Nb3TiC2N2 [#25] by r2SCAN+SOC => calculated bandgap energy 0.00 eV
LaAgAu3 [Imm2] by PET-OMat-S (machine-learned potential) => average volume per atom 22.2 Å^3/atom
Sc2RuCo [P4/mmm] by r2SCAN => ρ 6.640 g/cc, average nearest-neighbour interatomic distance 2.723 Å, length of lattice vector a 3.154 Å, cell length c 6.282 Å, average Co-site bond length (8 nearest neighbors) 2.718 Å
Zn2SiGeSe6 [R3], +0.75% uniaxial strain along [0001] by rVV10 => average volume per atom 23.2 Å^3/atom
NiSnO3 [#148] by HISS => average volume per atom 10.9 Å^3/atom
K4Pt2S2TeSe [#8] by PBEsol => ρ 5.140 g/cc, average nearest-neighbour interatomic distance 2.748 Å, length of lattice vector a 8.196 Å, unit cell dimension b 9.738 Å, cell length c 7.441 Å, β (conventional cell) 117.2 degrees
WGeSi [#65] by HSE06 => bulk elastic modulus 220 GPa
NaAlSiO4 [I-4] by revTPSS => heat of formation -2.76 eV atom⁻¹; vs experiment: NaAlSiO4 (nepheline, P63): formation enthalpy -2092.1 kJ/mol (298.15 K)
W4Ru [#139] by r2SCAN+SOC => electronic DOS in a window of about ±0.2 eV centered on the Fermi energy 1.085 states/eV per atom
Sr3OS2 [#164] by PBEsol => heat of formation -2.31 eV atom⁻¹
Cd4Pt2InAl [#187] by r2SCAN+SOC => heat of formation -0.39 eV atom⁻¹
RbSiH2 [#5], -1% (100) biaxial strain by HSE06 => calculated direct band gap 3.043 eV
Ti2Nb2CN3 [#44] by RPA@r2SCAN => heat of formation -1.29 eV atom⁻¹
LaPdSi [#187], uniaxial [1-100] strain of +2.4% by PBEsol => min. optical phonon freq. at Γ (imag. as negative) 100.3 1/cm
In2Ga3PAs4 [#160] by revTPSS (remark: doubtful: it includes the strain energy of another functional's geometry) => heat of formation -0.23 eV atom⁻¹
Ca3As2P [P-62m], +1.5% uniaxial strain along [0001], other dimensions held by SevenNet-0 (machine-learned potential) => min. optical phonon freq. at Γ (imag. as negative) 69.81 1/cm
SiGe5 [#186] by HSE06 (remark: doubtful) => average electron effective mass 0.12 mₑ
YZn2Al2 [#139] by r2SCAN-L => calculated bandgap energy 0.00 eV
GeCl3 [#148], lattice parameters set to SiCl3 values by optB88-vdW => min. optical phonon freq. at Γ (imag. as negative) 45.23 1/cm
GdCuMnGe2 [#119], -3.6% biaxial strain in (100), no Poisson relaxation by SevenNet-l3i5 (machine-learned potential) => min. optical phonon freq. at Γ (imag. as negative) 96.31 1/cm
Na3AlAsP [C2/m] by r2SCAN (remark: doubtful) => average electron effective mass 0.22 mₑ
In4AlPAs4 [#160], uniaxial [11-20] strain of -1% by PBEsol (remark: doubtful: the gap is so narrow that the bands may be crossed or inverted) => calculated direct band gap 0.067 eV
SrSi2 [P63mc], on the lattice of BaSi2 by r2SCAN => calculated bandgap energy 0.00 eV; vs experiment: unstrained SrSi2 (P4332): band gap 0.04 eV (polycrystal, electrical transport)
Mo3Ni2 [#12], lattice parameters set to Fe3Ni2 values by optB86b-vdW => electronic DOS in a window of about ±0.2 eV centered on the Fermi energy 0.402 states/eV per atom
VZn3 [#221] by r2SCAN+D3(BJ)-ATM => average volume per atom 13.3 Å^3/atom; vs experiment: volume 14.24 Å³/atom (diffraction)
In2Sb [P63/mmc] by HSE06 => heat of formation 0.00 eV atom⁻¹
Nb3In [#123] by r2SCAN+SOC => electronic DOS in a window of about ±0.2 eV centered on the Fermi energy 0.599 states/eV per atom
Ge2Si [#141], +2% (110) biaxial strain by sX-LDA => calculated direct band gap 0.661 eV
CuSi2P3 [#44] by r2SCAN => average volume per atom 17.8 Å^3/atom
ScZnGaIn [#47] by mBEEF => average volume per atom 18.6 Å^3/atom
AuF [#141] by r2SCAN => average volume per atom 19.2 Å^3/atom
PtCu2Al [#123] by MS-B86bl => average volume per atom 12.9 Å^3/atom